Cu2InAlO4 (P-3m1); SevenNet-0 (machine-learned potential); bulk elastic modulus 139 GPa
InB3P4 (P-43m); DFT-PBE; bulk elastic modulus 118 GPa
NbN (P63mc); DFT-PBE; bulk elastic modulus 226 GPa [expt.: NbN (hexagonal epsilon-NbN, P63/mmc): bulk modulus = 360 GPa (powder, synchrotron XRD in diamond-anvil cell)]
In3PAs2 (P63mc); GFN1-xTB (tight binding); bulk elastic modulus 58 GPa
Zn2SeTe (P3m1); DFT (LDA); bulk elastic modulus 63 GPa
Cs3NbO8 (I-42m); MACE-MPA-0 (machine-learned potential); bulk elastic modulus 31 GPa
SnAs (Fm-3m), in the SnSb lattice; DFT-r2SCAN; bulk elastic modulus 24 GPa
MnGeO4 (Cmmm); SevenNet-l3i5 (machine-learned potential) (remark: not the ground state); bulk elastic modulus 229 GPa
LiMgBi (P4/nmm); DFT-r2SCAN; bulk elastic modulus 37 GPa
InBPSb (P3m1); PET-MAD-S 1.6 (machine-learned potential); bulk elastic modulus 77 GPa
2H-AlP; PET-OMAD-S+D3(BJ) (machine-learned potential); bulk elastic modulus 86 GPa [expt.: AlP (F-43m): bulk modulus = 95 GPa]
γ-In2S3 (P-3m1); PBE+D3(BJ); bulk elastic modulus 40 GPa [expt.: In2S3 (I41/amd): bulk modulus = 57 GPa (powder, 300 K, synchrotron X-ray diffraction in a diamond anvil cell)]